When 3C-gallium monophosphide is calculated with MACE-MPA-0+D3(BJ) (machine-learned potential), the average volume per atom is 20 Å3/atom. Measurements on it find a volume of 20.24 Å³/atom (diffraction).
When a neutral vacant C site in C2 Hg1 Pb1 Ti4 in P-6m2 (32-atom cell) is calculated with DFT (PBEsol), the DOS near EF (about ±0.4 eV) is 0.565 states/eV per atom.
We ran PET-MAD-S 1.6 (machine-learned potential) on La2Pd2Pt2Ga3Al3 in P-3m1 and found that its compression modulus is 103 GPa.
We ran PBEsol+D3(BJ) on Sn-site Al (4-fold site) in tritin tetranitride (Sn3N4) in I4_1/amd (1 in 12) (remark: doubtful: it includes the strain energy of another functional's geometry) and found that its substitution energy E_sub is -0.7 eV.
When a neutral native S interstitial in Nb1 Pt1 S1 Se3 in P3m1 (24-atom cell) is calculated with PBE+D3(BJ), the largest atomic shift in the host crystal is 1.044 Å.
We ran DFT (PBEsol) on a neutral native Cd interstitial in ordered Cd0.25Zn0.75Te in P3m1 (32-atom cell) and found that its largest atomic shift in the host crystal is 0.316 Å.
We ran DFT (r2SCAN) on N-site C (next to 1 Ge and 2 Sn) in ordered Sn1.5Ge1.5N4 in P-6 (1 in 16) and found that its cell length a is 8.441 Å, its cell parameter along the c axis is 3.264 Å, its mean distance between the dopant and its 3 nearest neighbours is 2.001 Å and its relative change in mean atomic volume is 0.963 %.
When the (11-20) ordered CuIn0.5Al0.5O2 surface in P-3m1 (7.8 Å film) is calculated with HSEsol, the valence band maximum below the vacuum level is 5.5 eV.
When Sn4S6TeSe in Cm is calculated with PBE+D3 (remark: doubtful: it includes the strain energy of another functional's geometry), the excess enthalpy over a mechanical mixture of Ima2 Sn2S3Se and Ima2 Sn2S3Te is 0.620 meV per atom.
We ran vdW-DF-cx on the (001) tetragonal rutile tin(IV) oxide surface (4.8 Å film) (remark: doubtful: it includes the strain energy of another functional's geometry) and found that its surface energy σ is 2.3 J m-2.
When BiNbO4 in Pmn21 is calculated with TPSS (remark: doubtful: it includes the strain energy of another functional's geometry), the formation energy is -1.9 eV/atom.
When the (11-20) surface of CdZnSeTe in P3m1 (6.4 Å film) is calculated with DFT (PBEsol), the surface energy σ is 0.3 J m-2.
When ordered Mg2Si0.5Ge0.5 in P4/mmm is calculated with PET-OMat-S (machine-learned potential), the Debye temperature derived from elastic moduli is 487.3 K.
We ran LAK on ordered GaSb0.75P0.25 in P-43m and found that its DOS near EF (about ±0.4 eV) is 0.015 states/eV per atom.
When the (11-20) ordered CaSe0.5Te0.5 surface in R-3m (6.5 Å film) is calculated with DFT (PBE), the surface energy σ is 0.7 J m-2.
When the (110) rock-salt tantalum(IV) carbide surface (6.3 Å film) is calculated with DFT (PBEsol) (remark: doubtful: it includes the strain energy of another functional's geometry), the surface energy σ is 3.6 J m-2. Measurements on TaC (phase not stated) find a mean surface energy of 1.29 J/m² (1373 K).
When a neutral vacant F site (site 2 of 4) in ordered Mg0.75Zn0.25F2 in Pmmm (36-atom cell) is calculated with DFT (PBE), the calculated widest band gap in the vicinity of the Fermi level is 3.179 eV and the calculated highest occupied to lowest unoccupied eigenvalue gap is 0.310 eV.
We ran rev-vdW-DF2 on an ultrathin sheet of Pb1 Se3 Sn1 in P3m1 (1 layer) and found that its formation energy is -0.3 eV/atom.
When the (0001) surface of alpha-Ga2O3 in R-3c (6.7 Å film) is calculated with rSCAN, the conduction band minimum below the vacuum level is 3.9 eV. In the lab, Ga2O3 (β) shows an electron affinity of 4 eV (bulk).
When an ultrathin sheet of ordered HfTe1.5S1.5 is calculated with DFT (PBE), the DOS near EF (about ±0.4 eV) is 0.200 states/eV per atom.
We ran DFT (PBEsol) on a neutral vacant N site (site 7 of 8) in ordered In0.5Ga0.125Sc0.375N in P3m1 (48-atom cell) and found that its calculated widest band gap in the vicinity of the Fermi level is 0.474 eV and its calculated highest occupied to lowest unoccupied eigenvalue gap is 0.000 eV.
When the (100) Lu1 Na1 S1 Se1 surface in I4_1md (11.2 Å film) is calculated with DFT (PBE), the surface energy σ is 0.3 J m-2.
When a neutral Ge-on-Mg antisite defect (site 2 of 2) in Ge1 Mg2 O6 Ti1 in R3 (40-atom cell, from the pure elements) is calculated with AM05 (remark: doubtful: it includes the strain energy of another functional's geometry), the defect formation energy is 4.7 eV.
We ran DFT (PBE) on N1 S2 Sc3 in Immm and found that its density is 3.756 g/cm³, its mean NN distance is 2.397 Å, its cell length a is 3.425 Å, its cell length b is 5.021 Å, its cell parameter along the c axis is 10.95 Å and its average bond length from S to its 6 closest atoms is 2.607 Å.
When Te-site Bi (site 2 of 3) in Cd5 Hg1 S3 Te3 in P3m1 (16.7% Bi) is calculated with DFT (r2SCAN), the cell length a is 4.374 Å, the cell parameter along the c axis is 21.99 Å, the mean distance between the dopant and its 4 nearest neighbours is 2.931 Å and the relative change in mean atomic volume is 0.256 %.
When a neutral vacant vanadium site in S4 Ti1 V1 in P-3m1 (under -2.4% of biaxial strain in the (0001) plane, 24-atom cell) is calculated with PBE+D3(BJ), the mean outward NN displacement Δr around the defect is -0.045 Å and the largest atomic shift in the host crystal is 0.073 Å.
When an ultrathin sheet of S5 Se1 Sn2 Zr1 is calculated with DFT (r2SCAN), the mean NN distance is 2.583 Å, the thickness t measured between outermost atomic centres is 3.116 Å, the cell length a is 3.700 Å, the cell length b is 19.34 Å, the average bond length from S to its 3 closest atoms is 2.584 Å and the average bond length from Se to its 3 closest atoms is 2.691 Å.
When chalcopyrite MgSiP2 in I-42d is calculated with PET-OMat-S (machine-learned potential), the elastic stiffness c44 is 51.09 GPa, the polycrystalline Poisson's ratio ν (Hill average) is 0.295, the longitudinal sound velocity vl (polycrystalline) is 7.135 km s⁻¹, the vt (polycrystal) is 3.849 km s⁻¹ and the Debye temperature derived from elastic moduli is 462.3 K.
We ran DFT (PBE) on the (11-20) As3 Ga1 In2 surface in P3m1 (8.4 Å film) (remark: doubtful: it includes the strain energy of another functional's geometry) and found that its surface energy σ is 0.4 J m-2.
We ran PBE+D3(BJ) on Br substituting for S (site 2 of 3) in Sn2S3Se in P3m1 (under +1% of biaxial strain in the (0001) plane, 1 in 12) and found that its cell length a is 3.746 Å, its cell parameter along the c axis is 11.80 Å, its mean distance between the dopant and its 3 nearest neighbours is 2.880 Å and its relative change in mean atomic volume is 1.295 %.
We ran DFT (PBEsol) on the (100) surface of SiGe5 in I-4m2 (6.0 Å film, hydrogen-capped) and found that its conduction band minimum below the vacuum level is 3.3 eV.
We ran DFT (PBE) on Ge1 Hf1 N8 Si3 Sn1 in Pm and found that its density is 5.185 g/cm³, its mean NN distance is 1.802 Å, its cell length a is 8.117 Å, its cell length b is 3.107 Å, its cell parameter along the c axis is 8.131 Å and its β angle of the conventional unit cell is 117.9 °.